Calculated properties

PBEsol run on Ga6SbAs5 in P31m, (10-10) surface, 18.2 Å film finished: E_surf = 0.59 J m⁻²
PBEsol run on rhombohedral Ti2GeN in No. 166, point defect Ga_Ge, 1 of 7 replaced finished: substitution energy = -0.09 eV
r2SCAN+SOC run on TaNbC2 in R3m finished: DOS within ~0.2 eV of E_F = 0.084 states/eV per atom
WC run on tetragonal LaPd4Ge2 in No. 136, (001) slab, 5.9 Å thick film (remark: doubtful: it includes the strain energy of another functional's geometry) finished: E_surf = 1.56 J m⁻²
PBEsol run on orthorhombic Ta5Pd in No. 65 finished: mean atomic volume = 17.1 Å^3/atom
vdW-DF2 run on monoclinic SrMgAu2Ge2 in No. 12, point defect Li_Au, 1 of 8 replaced (remark: doubtful: it includes the strain energy of another functional's geometry) finished: substitution energy = -0.26 eV
HSE06 run on rhombohedral Fr3K2AgSb2 in No. 166 finished: theoretical band-gap energy = 1.23 eV
r2SCAN run on trigonal Ta5Mo in No. 164, (10-10) slab, 12.0 Å thick film finished: E_surf = 3.09 J m⁻²
HSE06 run on sellaite (MgF2) finished: elastic stiffness c44 = 55.35 GPa, isotropic Poisson ratio (VRH) = 0.272, v_L (polycrystal) = 7.414 km/s, polycrystalline shear wave velocity = 4.151 km/s, Debye temperature derived from elastic moduli = 619.1 K; vs observed: C44 = 56.64 GPa (single crystal, 300 K), Poisson's ratio = 0.271 (polycrystal, 293 K, hot pressed), longitudinal speed of sound = 7.4 km/s (rutile, polycrystal), transverse speed of sound = 4.14 km/s (rutile, polycrystal), Debye temperature = 535 K (tetragonal, single crystal)
r2SCAN+rVV10 run on trigonal Zr3Se2Te4 in No. 164, neutral point defect v_Se, relative to the pure elements, supercell of 36 atoms (remark: doubtful: it includes the strain energy of another functional's geometry) finished: energy of formation = 3.92 eV
PBEsol run on YPd3AuB in P-31m, neutral B interstitial, 36-atom cell finished: DOS within ~0.4 eV of E_F = 0.386 states/eV per atom
r2SCAN run on Pt9ZnIn2 in P4/mmm, neutral In-on-Pt antisite (site 3 of 4), 24-atom cell, from the pure elements finished: energy of formation = -0.05 eV
r2SCAN run on In3GaAs3Sb in Amm2, neutral Ga-on-In antisite (next to 4 As), 32-atom cell finished: theoretical highest occupied to lowest unoccupied eigenvalue gap = 0.000 eV
PBEsol run on tetragonal MgAg2SnS4 in No. 111, point defect Cl_S, 1 of 16 replaced (remark: doubtful) finished: theoretical maximum gap around the Fermi energy = 0.396 eV
rev-vdW-DF2 run on tetragonal Ba2S in No. 129, neutral point defect N_i, supercell size: 24 atoms, chemical potential limit: Ba-rich (remark: doubtful: it includes the strain energy of another functional's geometry) finished: energy of formation = -1.45 eV
HSE06 run on tetragonal SrMgPd2Ga in No. 119, neutral point defect Pd_Ga, relative to the pure elements, supercell of 25 atoms (remark: doubtful: it includes the strain energy of another functional's geometry) finished: energy of formation = 0.01 eV
HSE06 run on CaMg11Pd in C2/m, Cd substituting for Mg (next to 10 Mg), 9.09% Cd finished: DOS within ~0.4 eV of E_F = 0.395 states/eV per atom
BEEF-vdW run on trigonal Zn5HgSe4Te2 in No. 157 (remark: doubtful: it includes the strain energy of another functional's geometry) finished: enthalpy of mixing ΔH_mix from the P31m end members Hg3Se2Te and Zn3Se2Te = 3.126 meV atom⁻¹
HISS run on tetragonal Zr2RuZn in No. 123, (110) slab, 6.9 Å thick film finished: electron work function = 4.21 eV
HSE06 run on LiNbO3-type ZnTiO3 in R3c, Cu substituting for Zn, 1 in 8 finished: theoretical highest occupied to lowest unoccupied eigenvalue gap = 3.401 eV, total spin magnetic moment of the cell = 1 Bohr magnetons, largest on-site spin moment = 0.753 Bohr magnetons
LDA run on tetragonal GaP in No. 136, (001) slab, 7.7 Å thick film (remark: doubtful: it includes the strain energy of another functional's geometry) finished: E_surf = 0.87 J m⁻²; vs observed: GaP (zinc-blende, F-43m): surface energy = 1.9 J/m² ((110) face)
DSH run on Li6CuB4O10 in P1, neutral O vacancy (site 4 of 10), 42-atom cell (remark: doubtful) finished: theoretical maximum gap around the Fermi energy = 4.580 eV
RS-DDH run on InAlTe3 in Cc finished: theoretical maximum gap around the Fermi energy = 1.561 eV, theoretical highest occupied to lowest unoccupied eigenvalue gap = 1.561 eV
PBEsol run on In3GaSe3S, neutral point defect S_In (next to 1 Ga and 3 Se) in a sheet, cell size N_atoms = 32 (remark: doubtful) finished: theoretical maximum gap around the Fermi energy = 1.102 eV